We ran r²SCAN on the (001) surface plane of YTaN<sub>2</sub>O (Pnma) (11.0 Å slab) and found that its computed band gap is 2.21 eV. In experiments on bulk YTaN2O (alloy, Pnma), the band gap is 2.1 eV (diffuse reflectance).
When gallium at the silicon position (Ga<sub>Si</sub>) in CdI2-type silicon disulfide (P-3m1) (substitution level 1/9) is calculated with r²SCAN+D3(BJ), the lattice constant a is 3.283 Å, the lattice constant c is 5.877 Å, the mean distance from the doped site to its 6 nearest neighbours is 2.407 Å and the change in volume per atom is 1.017 %.
We ran PBEsol on tin at the gallium position (Sn<sub>Ga</sub>) (4-fold site) in Ga<sub>2</sub>Al<sub>4</sub>N<sub>3</sub>P<sub>3</sub> (P3m1) (substitution level 1/8) (remark: doubtful) and found that its substitution energy is 1.63 eV.
When bismuth at the tellurium position (Bi<sub>Te</sub>) in beryllium telluride (R-3m) (substitution level 1/26) is calculated with r²SCAN+D3(BJ), the lattice constant a is 3.931 Å, the lattice constant c is 20.90 Å, the mean distance from the doped site to its 4 nearest neighbours is 2.541 Å and the change in volume per atom is -0.239 %.
We ran PET-OMat-S (machine-learned potential) on Au<sub>3</sub>CuSn<sub>3</sub> (R-3) and found that its volume is 23.0 Å³ per atom.
When a neutral Ge-on-Mg antisite in antifluorite Mg2Ge (Fm-3m) (24-atom cell, Ge-rich) is calculated with PET-MAD-S 1.6 (machine-learned potential), the formation energy is 1.29 eV.
When a neutral molybdenum vacancy (V<sub>Mo</sub>) (next to 11 Al and 1 Ti) in TiMo<sub>2</sub>Al<sub>8</sub> (Cm) (33-site supercell, all Δμ = 0 relative to the elemental phases) is calculated with LDA (remark: doubtful: it includes the strain energy of another functional's geometry), the formation energy is 1.89 eV.
We ran PBEsol on barium at the rubidium position (Ba<sub>Rb</sub>) in RbGaPH (P3m1) (substitution level 1/9) and found that its substitution energy is -0.09 eV.
When In substituting for Mo (site 3 of 3) in WMo3Se4Te4 (Pmm2) (1 in 6) is calculated with PET-OMat-S (machine-learned potential) (remark: doubtful: it includes the strain energy of another functional's geometry), the substitution energy is 3.13 eV.
We ran SG4 on the (11-20) surface plane of K<sub>2</sub>AlF<sub>6</sub> (P-3m1) (11.2 Å slab) (remark: doubtful: a missing or small moment may come from starting with too little spin, or none) and found that its density of states within about 0.2 eV of the Fermi level is 1.392 states/eV per atom.
When MgHfPd2 (P63/mmc) is calculated with r²SCAN, the lattice constant a is 4.368 Å and the lattice constant c is 8.521 Å.
When Pd<sub>8</sub>Ni<sub>3</sub>Pt (P1) is calculated with PBEsol, the volume is 13.8 Å³ per atom.
We ran PBEsol on a neutral potassium vacancy (V<sub>K</sub>) in potassium octahydrotriborate (Cmcm) (72-atom supercell) and found that its computed widest gap near the Fermi level is 5.343 eV and its computed gap between filled and empty levels is 0.000 eV.
When niobium at the tantalum position (Nb<sub>Ta</sub>) in Hf<sub>2</sub>TaS<sub>4</sub>Te<sub>2</sub> (P3m1) (substitution level 1/4) is calculated with PBEsol+DMFT, the largest lasting moment of a d shell in the paramagnet is 0.476 μB and the largest instantaneous moment of a d shell is 1.806 μB.
When sulfur at the nitrogen position (S<sub>N</sub>) (next to 1 Ge and 2 Si) in GeSiN<sub>2</sub>O (Pmm2) (substitution level 1/16) is calculated with LDA, the net spin moment of the cell is 1 μB and the largest spin moment on one atom is 0.309 μB.
We ran r²SCAN+SOC on lead at the niobium position (Pb<sub>Nb</sub>) in niobium gallium carbide MAX phase (P6<sub>3</sub>/mmc) (substitution level 1/16) and found that its density of states within about 0.4 eV of the Fermi level is 0.416 states/eV per atom.